DFT results

Ta3V2 (space group R-3m, No. 166)
functional: r2SCAN+D3(BJ)-ATM
density of states within about 0.2 eV of the Fermi level: 1.446 states/eV per atom

AuGeSc (space group F-43m, No. 216), +1.6% [111] uniaxial strain
functional: HSE
calculated smallest direct gap: 1.132 eV

MgO2 (space group Pa-3, No. 205)
functional: HSE
calculated smallest direct gap: 6.485 eV
experiment: MgO2 (Pa-3): optical gap 4.41 eV (nanostructure, UV-Vis absorption)

CdInSbSe (space group R3m, No. 160)
functional: TASK
calculated smallest direct gap: 0.733 eV

I3Rb2Tl (space group Immm, No. 71)
functional: HSE
calculated smallest direct gap: 4.221 eV

F6RbScSn (space group P1, No. 1)
functional: r²SCAN
remark: doubtful; without LO-TO splitting
highest zone-center phonon: 571 cm⁻¹

Bi2CuO2Y2Zn (space group P-4m2, No. 115)
functional: HSE
bulk modulus: 69 GPa

Ba2LaBiO6 (space group C2/m), -4.5% uniaxial strain along [010], other dimensions held
functional: HSE
calculated band gap: 3.76 eV
experiment: unstrained Ba2LaBiO6 (monoclinic double perovskite, C2/m): optical gap 1.77 eV (powder, diffuse reflectance)

CSi5Sn2 (space group Cmm2, No. 35)
functional: r²SCAN
density: 3.967 g/cm³
mean distance to the nearest neighbour: 2.214 Å
lattice constant a: 7.621 Å
lattice constant b: 7.765 Å
lattice constant c: 5.516 Å
mean distance from the C site to its 4 nearest neighbours: 2.150 Å

F6Li2Zr (space group P-31m, No. 162)
functional: r2SCAN-L
volume: 10.8 Å³ per atom
experiment: volume 11.09 Å³/atom (diffraction)

CuPSe (space group Pmn21, No. 31)
functional: DFT-LDA
density of states within about 0.2 eV of the Fermi level: 0.411 states/eV per atom

Ba3O2Se4Sr3 (space group C2, No. 5)
functional: GGA-PBEsol
lowest optical phonon at the zone centre (negative if imaginary): -107.1 cm⁻¹
mean electronic relative permittivity: 5.391
long-wavelength refractive index (mean over directions): 2.322

Al2In3NP4 (space group R3m, No. 160)
functional: PET-OMAD-S (machine-learned potential)
shear modulus (Hill average): 33.51 GPa
Young's modulus (Hill average): 88.04 GPa
elastic constant C11: 129.5 GPa
elastic constant C12: 53.70 GPa
elastic constant C13: 46.68 GPa
elastic constant C33: 156.9 GPa

AsSr (space group Immm, No. 71)
functional: PET-OMat-S (machine-learned potential)
remark: without LO-TO splitting
highest zone-center phonon: 238 cm⁻¹

Ga3Al2P2Sb3 (space group R3m)
functional: r²SCAN
lattice constant a: 4.156 Å
lattice constant c: 51.01 Å
density: 4.507 g/cm³
mean distance to the nearest neighbour: 2.483 Å

HfPtSe3Te (space group P3m1)
functional: HSEsol
calculated smallest direct gap: 1.230 eV

CoMo3 (space group Immm)
functional: r2SCAN+rVV10
volume: 14.6 Å³ per atom

CrGa2 (space group P6/mmm, No. 191)
functional: r²SCAN
formation energy: 0.08 eV per atom

Ruddlesden-Popper O4Sr2Ti
functional: GGA-PBEsol
mean electronic relative permittivity: 5.054
long-wavelength refractive index (mean over directions): 2.248
birefringence (extraordinary less ordinary index): -0.069
experiment: electronic permittivity 4.5 (powder, infrared reflectivity fit)

BaMg3O4 (space group Cmmm, No. 65)
functional: DD-r2SCANH
calculated smallest direct gap: 5.059 eV

AgIrSc2 (space group P4/mmm, No. 123)
functional: RPA@r2SCAN
formation energy: -0.68 eV per atom

C4Si3Ti (space group Pmm2, No. 25), (001) biaxial strain, ε = -0.5%
functional: GFN1-xTB (tight binding)
calculated smallest direct gap: 1.101 eV

AsCsSTe (space group R3m, No. 160)
functional: GAM
remark: doubtful
mean electronic relative permittivity: 11.52
long-wavelength refractive index (mean over directions): 3.394

CrHf2Mn3 (space group R-3m, No. 166), -1.5% [1-100] uniaxial strain
functional: r²SCAN
remark: doubtful
volume: 15.3 Å³ per atom